First-principles data

hexagonal ordered Li3As0.5Sb0.5 [P-6m2, no. 187]; TM; average electron effective mass: 0.28 m0
rhombohedral ordered GeTe0.25Se0.75 [R3m, no. 160]; DFT (PBEsol); bulk modulus K: 44 GPa; vs experiment: GeTe0.25Se0.75 (alloy, P63mc): bulk modulus = 20 GPa (synchrotron powder XRD in a diamond anvil cell)
tetragonal Bi2LaO4Br [P4/mmm, no. 123], uniaxial [100] strain of -0.8%; HSE06 hybrid DFT; calculated E_g: 2.1 eV
rhombohedral Ir2Cu2Ni intermetallic [R-3m, no. 166]; r2SCAN meta-GGA; mean atomic volume: 13 Å³ per atom
hexagonal La3Rh2In3 intermetallic [P-62m, no. 189]; DFT (PBEsol); mean atomic volume: 25 Å³ per atom
cubic rubidium lithium molybdenum fluoride Rb2LiMoF6 [Fm-3m, no. 225], constrained to the K2LiMoF6 lattice; HISS (remark: without LO-TO splitting); highest-frequency Γ mode without LO–TO splitting: 558 cm⁻¹
tetragonal calcium copper manganese germanide CaCuMnGe2 [I-4m2, no. 119]; HSE06 hybrid DFT; DOS within ~0.2 eV of E_F: 0.210 states/eV per atom; near-E_F spin polarization: 17.31 %; largest single-site spin moment (m_max): 4.196 Bohr magnetons
orthorhombic Ta2PtPd intermetallic [Cmmm, no. 65], (001) in-plane biaxial strain of +1.5%; r2SCAN meta-GGA; mean atomic volume: 16 Å³ per atom
orthorhombic cobalt nitride Co2N [Pnnm, no. 58], (001)-plane biaxial strain: +2.4%, cell clamped out of plane; r2SCAN meta-GGA; average nearest-neighbour interatomic distance: 1.894 angstrom; distance from cobalt to the closest atom in its first coordination shell: 1.894 angstrom; distance from Co to its farthest first-shell neighbor: 1.907 angstrom
cubic potassium silver titanium selenide KAg3TiSe4 [P-43m, no. 215]; HSE06 hybrid DFT (remark: doubtful: it includes the strain energy of another functional's geometry); E_form: -0.8 eV atom⁻¹
orthorhombic ScHf4Ti intermetallic [Amm2, no. 38], (100)-plane biaxial strain: +2.4%, cell clamped out of plane; PET-OMat-S (machine-learned potential) (remark: without LO-TO splitting); highest-frequency Γ mode without LO–TO splitting: 195 cm⁻¹
orthorhombic lithium magnesium gold selenide LiMgAuSe2 [Pccm, no. 49]; r2SCAN meta-GGA; average electron effective mass: 0.64 m0